{"formula": "V2O5", "sg": "P-1", "case": "+1% uniaxial strain along [100]", "xc": "HSE06+D3(BJ)", "calculated band gap [eV]": 3.6, "observed": "unstrained V2O5 (Pmmn): band gap = 2.17 eV"}
{"formula": "BCo2", "sg": "I4/mcm, No. 140", "case": "(001) biaxial strain, ε = +0.8%", "xc": "r2SCAN", "density of states within about 0.2 eV of the Fermi energy [states/eV per atom]": 0.519, "spin polarization around the Fermi energy [%]": -57.74, "largest local spin magnetic moment μ_spin [Bohr magnetons]": 1.450, "strain energy [meV/atom]": 1.721, "half-trace of the in-plane stress tensor (compression negative) [GPa]": 3.726, "observed": "unstrained BCo2 (tetragonal CuAl2-type, I4/mcm): ordered moment = 0.8 μB (for Co)"}
{"formula": "NbPt3W2", "sg": "P4/mmm, No. 123", "xc": "rev-vdW-DF2", "remark": "doubtful: it includes the strain energy of another functional's geometry", "formation enthalpy [eV/atom]": -0.4}
{"formula": "AlN4Sc2Y", "sg": "P3m1, No. 156", "xc": "SevenNet-l3i5 (machine-learned potential)", "elastic stiffness constant C44 [GPa]": 68.59, "VRH Poisson's ratio": 0.364, "longitudinal sound velocity vl (polycrystalline) [km/s]": 6.621, "transverse sound velocity vt of the polycrystalline aggregate [km/s]": 3.058, "Debye temperature ΘD from the average sound velocity [K]": 423.3}
{"formula": "BaCuLiSi", "sg": "R3m, No. 160", "xc": "HISS+SOC", "calculated band gap [eV]": 0.0}
{"formula": "Al2Pd3RhTa2", "sg": "I4mm, No. 107", "xc": "PET-OMAD-S (machine-learned potential)", "transverse sound velocity vt of the polycrystalline aggregate [km/s]": 2.629, "Debye temperature ΘD from the average sound velocity [K]": 357.6}
{"formula": "AuIn2Nb", "sg": "P4/mmm, No. 123", "xc": "PBEsol", "directionally averaged resistivity–mean free path product [10⁻¹⁶ Ω m²]": 20.45, "ρλ figure of merit for basal-plane transport [10⁻¹⁶ Ω m²]": 21.33, "ρ0λ along c [10⁻¹⁶ Ω m²]": 18.91, "VRH Poisson's ratio": 0.324, "longitudinal sound velocity vl (polycrystalline) [km/s]": 4.215, "transverse sound velocity vt of the polycrystalline aggregate [km/s]": 2.151}
{"formula": "Au3Mg", "sg": "I4/mmm, No. 139", "xc": "MACE-MPA-0 (machine-learned potential)", "formation enthalpy [eV/atom]": -0.4}
{"formula": "ScRh2Cu", "sg": "P4/mmm", "xc": "PBEsol", "frequency of the lowest Γ-point optical mode (negative values denote imaginary frequencies) [cm⁻¹]": 138.8, "basal-plane resistivity due to electron-phonon scattering at 300 K [μΩ·cm]": 22.01, "phonon-limited electrical resistivity ρc at 300 K [μΩ·cm]": 29.96, "λ": 0.443, "electron mean free path (EMFP) at 300 K [nm]": 3.290}
{"formula": "Si2TiZr", "sg": "Pmn21, No. 31", "xc": "PBEsol", "calculated band gap [eV]": 0.0}
{"formula": "AlCuRu", "sg": "P4/nmm, No. 129", "case": "lattice parameters set to FeCuAl values", "xc": "PBEsol", "remark": "without LO-TO splitting", "ω_max(Γ) [cm⁻¹]": 374}
{"formula": "hexagonal Sb2Te", "sg": "P-3m1", "case": "+0.75% biaxial strain in the (10-10) plane", "xc": "r2SCAN+D3(BJ)", "density of states within about 0.2 eV of the Fermi energy [states/eV per atom]": 0.067, "strain energy [meV/atom]": 0.544, "half-trace of the in-plane stress tensor (compression negative) [GPa]": 0.382}
{"formula": "NO5V", "sg": "P4/nmm, No. 129", "xc": "MN12-SX", "calculated band gap [eV]": 3.2}
{"formula": "Ge2O8SnZr", "sg": "Imm2, No. 44", "xc": "optB88-vdW", "remark": "doubtful: it includes the strain energy of another functional's geometry", "formation enthalpy [eV/atom]": -2.3}
{"formula": "MoRuTaW", "sg": "P4mm, No. 99", "case": "lattice parameters set to TiTaMoRu values", "xc": "r2SCAN", "basal-plane resistivity due to electron-phonon scattering at 300 K [μΩ·cm]": 38.12, "phonon-limited electrical resistivity ρc at 300 K [μΩ·cm]": 53.33, "λ": 0.615, "electron mean free path (EMFP) at 300 K [nm]": 4.684}
{"formula": "TaTi2Al4", "sg": "I4/mmm", "xc": "PET-MAD-S 1.6 (machine-learned potential)", "remark": "without LO-TO splitting", "ω_max(Γ) [cm⁻¹]": 459}
{"formula": "MgO2Zn", "sg": "P-4m2, No. 115", "case": "(001) biaxial strain, ε = +1%", "xc": "PET-OMat-S (machine-learned potential)", "average κL at 300 K [W/m·K]": 28.46, "basal-plane (⊥ c) lattice thermal conductivity at T = 300 K [W/m·K]": 32.68, "c-axis component of the lattice thermal conductivity tensor at 300 K [W/m·K]": 20.03, "lattice thermal conductivity (κxx + κyy + κzz)/3 at 300 K with one isotope per element [W/m·K]": 30.30}
{"formula": "CuRuSnZn", "sg": "F-43m, No. 216", "xc": "optB88-vdW", "density of states within about 0.2 eV of the Fermi energy [states/eV per atom]": 0.550, "average band velocity magnitude at EF [10⁵ m/s]": 5.785}
{"formula": "PbSeSn4Te4", "sg": "I4/mmm, No. 139", "xc": "rev-vdW-DF2", "atomic volume [Å³/atom]": 33}
{"formula": "Pt3Si2", "sg": "P-3m1, No. 164", "xc": "PBEsol", "density of states within about 0.2 eV of the Fermi energy [states/eV per atom]": 0.378, "Drude ħω_p (rms average over x, y and z) [eV]": 7.178, "in-plane Drude plasma frequency [eV]": 7.667, "c-axis Drude plasma frequency [eV]": 6.083, "directionally averaged resistivity–mean free path product [10⁻¹⁶ Ω m²]": 8.920, "ρλ figure of merit for basal-plane transport [10⁻¹⁶ Ω m²]": 7.846}
{"formula": "GaNTi2", "sg": "R-3m, No. 166", "xc": "r2SCAN", "formation enthalpy [eV/atom]": -1.3}
{"formula": "CaIrSn", "sg": "P4/nmm, No. 129", "case": "P = 3 GPa", "xc": "AM05", "atomic volume [Å³/atom]": 22}
{"formula": "AlBiO4", "sg": "P3121", "xc": "HSE06", "calculated minimum direct band gap [eV]": 2.985}
{"formula": "rock salt NTi", "sg": "Fm-3m, No. 225", "case": "(111) biaxial strain, ε = +1.2%", "xc": "GFN1-xTB (tight binding)", "atomic volume [Å³/atom]": 9, "observed": "unstrained NTi (Fm-3m): volume = 9.49 Å³/atom (diffraction)"}
{"formula": "gamma-O2Te", "case": "+1.5% shear deformation between [010] and [001]", "xc": "PBEsol", "strain energy [meV/atom]": 0.510, "shear stress [GPa]": 0.718}
{"formula": "LaNi2P2", "sg": "I4/mmm, No. 139", "xc": "PBEsol", "density of states within about 0.2 eV of the Fermi energy [states/eV per atom]": 0.371, "isotropic shear modulus μ (Hill approximation) [GPa]": 85.29, "Young's modulus E in the Hill approximation [GPa]": 212.3, "elastic stiffness constant C11 [GPa]": 268.2, "elastic stiffness constant C12 [GPa]": 78.84, "elastic stiffness constant C13 [GPa]": 96.52}
{"formula": "Zr2TaNbGe2", "sg": "P-4m2", "xc": "HSE06", "frequency of the lowest Γ-point optical mode (negative values denote imaginary frequencies) [cm⁻¹]": 120.1}
{"formula": "K2RbS6Sc3", "sg": "Cm, No. 8", "xc": "r2SCAN", "static dielectric constant κ": 13}
{"formula": "AlCo2Ge2", "sg": "P-3m1, No. 164", "case": "biaxially strained by +2% in the (0001) plane, cell otherwise fixed", "xc": "r2SCAN", "remark": "without LO-TO splitting", "ω_max(Γ) [cm⁻¹]": 329}
{"formula": "I2SeSr2", "sg": "P-3m1, No. 164", "xc": "vdW-DF2", "hole effective mass (harmonic mean over directions) [m0]": 0.734, "isotropic shear modulus μ (Hill approximation) [GPa]": 8.65, "Young's modulus E in the Hill approximation [GPa]": 22.18, "elastic stiffness constant C11 [GPa]": 37.55, "elastic stiffness constant C12 [GPa]": 11.36}
{"formula": "AuCs5O2Se", "sg": "P4/mmm, No. 123", "xc": "r2SCAN", "electron band mass [m0]": 1.01}
{"formula": "Cl6Cs2IrNa", "sg": "Fm-3m, No. 225", "case": "uniaxially strained by +1.6% along [110]", "xc": "r2SCANh", "calculated minimum direct band gap [eV]": 2.814}